formula & space group & case & experiment & theory & remark & result \\
\hline
In$_2$AlGaSb$_2$As$_2$ & Fmm2 & - & - & PBEsol & - & volume per atom 28.4 Å3/atom \\
Y$_2$Ge$_2$O$_5$ & P$\bar{3}$m1 & - & - & rev-vdW-DF2 & - & m$_e$* 0.42 m0 \\
trigonal tellurium & P3$_1$21 & - & bulk modulus 24 GPa & LDA & - & bulk modulus B 41 GPa \\
γ-molybdenum monocarbide & - & - & - & PBE & - & bulk modulus B 348 GPa \\
bismuth orthovanadate (BiVO$_4$) & P$\bar{4}$m2 & on the lattice of BiTaO4 & - & r2SCAN & - & magnetic moment per atom 0.00 μ_B/atom \\
α-lanthanum dicarbide & - & - & volume 16.95 Å³/atom (diffraction) & PET-OMat-S (machine-learned potential) & - & volume per atom 17.1 Å3/atom \\
BiSbI6 & - & sheet, -1% uniaxial strain along a shortest lattice vector & - & PBE & - & mean nearest-neighbour distance 3.066 angstrom; z$_{max}$ − z$_{min}$ of the atomic positions 3.622 angstrom; smallest first-neighbour distance of iodine 3.058 angstrom; longest center-to-vertex distance in the I coordination polyhedron 3.119 angstrom; in-plane lateral strain 0.342 % \\
InGaBi$_2$ & P$\bar{4}$m2 & - & - & PBEsol & - & formation energy per atom 0.03 eV atom⁻¹ \\
MoSO$_6$ & Pmn2$_1$ & - & - & rev-vdW-DF2 & - & ρ 3.391 g/cm^3; mean nearest-neighbour distance 1.638 angstrom; lattice constant a 3.082 angstrom; unit-cell parameter b 17.07 angstrom; c-axis length 4.170 angstrom; avg. NN distance at the S site (5 neighbors) 1.922 angstrom \\
zirconium orthosilicate (ZrSiO$_4$) & F$\bar{4}$3m & - & ZrSiO4 (phase not stated): formation enthalpy -2033.4 kJ/mol (298 K) & PBEsol & doubtful: it includes the strain energy of another functional's geometry & formation energy per atom -3.00 eV atom⁻¹ \\
Ta$_4$WVC$_6$ & P3m1 & - & - & PET-OMAD-S (machine-learned potential) & - & lowest Γ-point phonon frequency excluding acoustic modes (imaginary reported as negative) 66.29 1/cm \\
MnO2 & P42nm & - & - & LAK & - & magnetic moment per atom 0.00 μ_B/atom \\